Benchmark for Heusler Mn2VGa

Net moment. Calculations give 0.487 μB/atom with vdW-DF-cx, 1.11 μB/atom with r2SCAN meta-GGA, 0.49 μB/atom with rVV10, 0.497 μB/atom with BEEF-vdW, 1.262 μB/atom with PBE0, 0.5 μB/atom with MS2, 0.492 μB/atom with DFT (PBE), 0.485 μB/atom with DFT (PBEsol), 1.272 μB/atom with HSEsol, 1.272 μB/atom with HSE06 hybrid DFT, 0.49 μB/atom with revPBE+D3, 0.49 μB/atom with optB88-vdW, 0.463 μB/atom with DFT-LDA and 0.49 μB/atom with optB86b-vdW. In the lab it is 0.415 μB (saturation moment per atom, L2_1), 0.45 μB (saturation moment per atom, polycrystal, 5 K, SQUID VSM magnetisation) and 0.47 μB (saturation moment per atom, polycrystal, 5 K, magnetometry).

Lattice constant a. Calculations give 5.928 Å with vdW-DF2, 5.728 Å with AM05, 5.782 Å with MS2, 5.669 Å with DFT-LDA, 5.815 Å with DFT (PBE), 6.217 Å with PBE0, 6.027 Å with r2SCAN+D4, 6.224 Å with HSE06 hybrid DFT, 6.023 Å with r2SCAN+rVV10, 5.767 Å with vdW-DF3-opt2, 5.734 Å with DFT (PBEsol), 6.252 Å with r2SCAN0, 5.8 Å with optB88-vdW and 6.052 Å with r2SCAN meta-GGA. Measurements give 6.095 Å (diffraction), 5.914 Å (polycrystal, powder XRD) and 5.895 Å (polycrystal, 295 K, neutron diffraction).

Volume. Calculations give 15.02 Å³/atom with PBE0, 12.64 Å³/atom with RPBE, 11.9 Å³/atom with revTPSS, 11.78 Å³/atom with DFT (PBEsol), 11.39 Å³/atom with DFT-LDA, 13.85 Å³/atom with r2SCAN meta-GGA, 12.29 Å³/atom with DFT (PBE), 15.07 Å³/atom with HSE06 hybrid DFT, 14.92 Å³/atom with LAK, 12.41 Å³/atom with rVV10, 12.08 Å³/atom with MS2, 11.86 Å³/atom with vdW-DF-cx, 13.65 Å³/atom with r2SCAN+rVV10 and 13.56 Å³/atom with r2SCAN+D3. Measurements give 14.15 Å³/atom (diffraction).